Calculated properties

Formula & Space group & System & experiment & Method & Atomic volume [Å³ per atom] \\
\hline
SnGe$_{2}$C$_{5}$ & R3m & - & - & SevenNet-l3i5 (machine-learned potential) & 12.0 \\
Mg$_{2}$Cd$_{4}$S$_{3}$Se$_{3}$ & P3m1 & at 3 GPa & - & PBEsol+D3 & 23.9 \\
ZrAgGa$_{2}$ & P4/mmm & - & - & r2SCAN & 17.5 \\
Li$_{2}$H$_{6}$PtO$_{6}$ & P$\bar{3}$ & - & - & r²SCAN+D3(BJ) & 7.2 \\
manganese(II) selenide & R$\bar{3}$m & - & MnSe (P63mc): volume = 24.70 Å³/atom (diffraction) & PET-OMat-S (machine-learned potential) & 19.9 \\
MnHgSe$_{2}$ & R$\bar{3}$m & - & - & r2SCAN & 24.3 \\
PdSe$_{2}$Br$_{6}$ & P$\bar{1}$ & at 2 GPa & - & r²SCAN+D3(BJ) & 27.3 \\
V4GePN2 & P-6m2 & - & - & r2SCAN & 11.3 \\
MgBeZnSe$_{3}$ & P3m1 & - & - & PBEsol & 21.7 \\
K$_{2}$CuGaF$_{6}$ & C2/m & - & - & PBEsol & 18.1 \\
Hg$_{4}$MgZnSeTe$_{5}$ & Cm & - & - & HSE06 & 32.8 \\
VTiSi & I4/mmm & - & - & PBEsol & 14.0 \\
Sc$_{3}$HfSn$_{2}$N$_{2}$ & P3m1 & - & - & MACE-MPA-0 (machine-learned potential) & 17.1 \\
L12-ordered Fe$_{3}$Pt & - & +2.4% equibiaxial strain in (110) & unstrained Fe3Pt (Pm-3m): volume = 12.97 Å³/atom (diffraction) & MACE-MPA-0 (machine-learned potential) & 13.4 \\
LaOs2Al2B & P4/mmm & - & - & r2SCAN & 16.9 \\
Nb4AsP3 & Pmm2 & -1.5% biaxial strain in the (001) plane & - & HSE06 & 15.8 \\